Computed values

RbTcO3 in Pm-3m | r²SCAN | V/N: 12.2 Å³/atom
CaGa2Br5Cl in P212121 | r²SCAN+rVV10 | V/N: 29.0 Å³/atom
Al(OH)3 in P212121 | r²SCAN | V/N: 6.7 Å³/atom; vs experiment: Al(OH)3 (P21/c): volume = 7.39 Å³/atom (diffraction)
Ba2AuBi4 in Amm2 | PBE | V/N: 35.1 Å³/atom
CsSbO$_{2}$ in C2/c, No. 15 | r²SCAN+rVV10 | V/N: 23.1 Å³/atom
HgSO$_{4}$ in Pmn2$_{1}$, No. 31 | r²SCAN | V/N: 12.8 Å³/atom; vs experiment: volume = 12.65 Å³/atom (diffraction)
rhombohedral BS | r²SCAN+rVV10 | V/N: 13.7 Å³/atom
rhombohedral SbI$_{3}$ | r²SCAN+rVV10 | V/N: 41.2 Å³/atom; vs experiment: volume = 42.20 Å³/atom (diffraction)
ZrTiN$_{2}$ in R$\bar{3}$m, No. 166 | r²SCAN | V/N: 10.8 Å³/atom
NaCaP in Pmc2$_{1}$, No. 26 | PBEsol | V/N: 23.1 Å³/atom
SrPd$_{2}$H$_{3}$ in Immm, No. 71, no spin | r²SCAN | V/N: 11.8 Å³/atom
RbRhAs in P4/nmm | r²SCAN+rVV10 | V/N: 30.1 Å³/atom
LiInSiTe$_{4}$ in I$\bar{4}$, No. 82 | r²SCAN+rVV10 | V/N: 31.8 Å³/atom
CsK$_{2}$As in Fm$\bar{3}$m, No. 225 | r²SCAN+rVV10 | V/N: 34.2 Å³/atom
OsAl in Pm$\bar{3}$m, No. 221 | r²SCAN | V/N: 13.5 Å³/atom
DyMgPb in I4/mmm, No. 139 | r²SCAN | V/N: 26.1 Å³/atom
NbSb in Cmcm, No. 63 | r²SCAN+rVV10 | V/N: 21.8 Å³/atom
ZnAuPS4 in I-4 | r²SCAN | V/N: 21.7 Å³/atom
CsTl$_{2}$Cl$_{3}$ in P$\bar{3}$m1, No. 164 | r²SCAN | V/N: 31.4 Å³/atom
YbGa$_{2}$ in P6$_{3}$/mmc, No. 194 | r²SCAN | V/N: 20.1 Å³/atom; vs experiment: volume = 20.60 Å³/atom (293 K, diffraction)
Sr$_{2}$PtGa in R3m, No. 160 | r²SCAN | V/N: 34.0 Å³/atom
HgAuPS$_{4}$ in C2, No. 5 | r²SCAN+D4 | V/N: 24.6 Å³/atom
K$_{2}$PbGeH$_{6}$ in Pm, No. 6 | r²SCAN+rVV10 | V/N: 17.7 Å³/atom
LaIr5Pd2Ga9 in I4mm | r²SCAN | V/N: 15.7 Å³/atom